DFT-LDA run on BaNbO3 (Pm-3m) finished: volume = 13 Å³ per atom; vs experiment: volume 13.18 Å³/atom (diffraction)
DFT (PBEsol) run on PdFe (R-3m, #166), (11-20) facet, 5.3 Å thick film finished: density of states within about 0.2 eV of the Fermi level = 0.853 states/eV per atom, spin polarisation near the Fermi level = -67.87 %, largest spin moment on one atom = 3.011 μB
PBEsol+D3(BJ) run on PbCaI₄ (P2/m, #10) finished: volume = 37 Å³ per atom
DFT (PBEsol) run on NaCl-type SnSe, (110) facet, 10.6 Å thick film finished: calculated band gap = 0.0 eV; vs experiment: bulk SnSe (orthorhombic GeS type, Pnma): band gap 0.9 eV
r2SCAN meta-GGA run on Cd2V2O7 (C2/m), (110) surface, 5.5 Å film finished: ionization energy = 7.6 eV
r2SCAN meta-GGA run on Na₂Se, (110)-oriented film, slab thickness of about 10 Å finished: ionization energy = 4.8 eV
PBE+D3(BJ) run on Sb₂S₃ (R-3m, #166), atomically thin sheet, 3 ML finished: electron affinity = 5.1 eV
DFT (PBE) run on Sn5Ge3Si2 (Cm), Al substituting for Ge (next to 2 Si and 2 Sn), 16.7% Al finished: lattice constant a = 14.42 Å, lattice constant b = 4.294 Å, lattice constant c = 10.69 Å, mean distance from the doped site to its 4 nearest neighbours = 2.597 Å, change in volume per atom = 0.015 %